Calculated properties

With PBE, we obtain for AuCu2AsTe4 (P-42m) a density of states within about 0.2 eV of the Fermi level of 0.571 states/eV per atom.
With rVV10, we obtain for GePtS<sub>2</sub>Se<sub>2</sub> (#10) a formation energy of -0.36 eV/atom.
With RPBE, we obtain for cubic perovskite rubidium nickel fluoride a net magnetic moment of 0.00 μB/atom. In experiments on RbNiF3 (6H hexagonal perovskite, P63/mmc), the saturation moment per atom is 0.152 μB (4.2 K).
Calculations on In<sub>6</sub>AsSb<sub>5</sub> (#156) (ε<sub>biax</sub> = +2% in the (0001) plane) with r2SCAN yield a strain normal to the (0001) plane of -1.251 %.
With r2SCAN, we obtain for Cd<sub>3</sub>MnTe<sub>4</sub> (#25) (ε<sub>biax</sub> = +4.5% in the (001) plane) a longest distance from Te to its first shell of neighbours of 2.872 Å and a strain normal to the (001) plane of -6.432 %.
Calculations on AgInSn (#8) (ε<sub>biax</sub> = +2% in the (010) plane, all other strains zero) with RPBE (remark: doubtful) yield a mean Fermi velocity of 9.679 10⁵ m/s.
With rev-vdW-DF2, we obtain for ZrSn<sub>3</sub>S<sub>3</sub>Se<sub>5</sub> (#156) a formation energy of -0.67 eV/atom.
Calculations on W2V2SeTe7 (P3m1) with rev-vdW-DF2 yield a density of states within about 0.4 eV of the Fermi level of 0.340 states/eV per atom, a spin polarisation near the Fermi level of -16.80 % and a largest spin moment on one atom of 0.834 μB.
Calculations on GeSi3O8 (C2/m) (+2.25% biaxial strain in the (010) plane) with LDA yield a calculated band gap of 3.86 eV.
With PBE, we obtain for Hf<sub>3</sub>Al<sub>3</sub>C<sub>5</sub> (#194) (under 6 GPa) a volume of 11.7 Å³/atom.
Calculations on KSbS2 (C2/c) (+2.25% shear strain between [001] and [010]) with HSE06@PBE yield a calculated smallest direct gap of 2.329 eV. In the lab, unstrained KSbS2 (C2/c) shows a band gap of 1.67 eV (polycrystal, 300 K, database entry flagged as not calculated).
Calculations on Pb<sub>2</sub>Cd<sub>2</sub>SnTe<sub>5</sub> (#160) with PBEsol yield a calculated band gap of 0.00 eV.